crystal	space group	functional	heat of formation [eV atom⁻¹]	expt.
BaCuFeF6	P212121	r2SCAN+U	-2.86	-
sodium copper fluoride NaCu2F6	C2/m	DFT-r2SCAN	-2.06	-
CoSO4	Cmcm	r2SCAN+U	-1.55	formation enthalpy = -888 kJ/mol (powder, 298.15 K, calorimetry)
tantalum gallium germanide TaGa2Ge2	Cmcm	DFT-r2SCAN	-0.09	-
AuGaSiO5	P1	DFT-r2SCAN	-1.76	-
gold niobium nitride AuNbN2	R-3m	DFT-r2SCAN	-0.47	-
vanadium ruthenium boride VRu2B	P-1	DFT-r2SCAN	-0.40	-
ZrTi5V2Mn4C2	I-4m2	DFT-r2SCAN	-0.39	-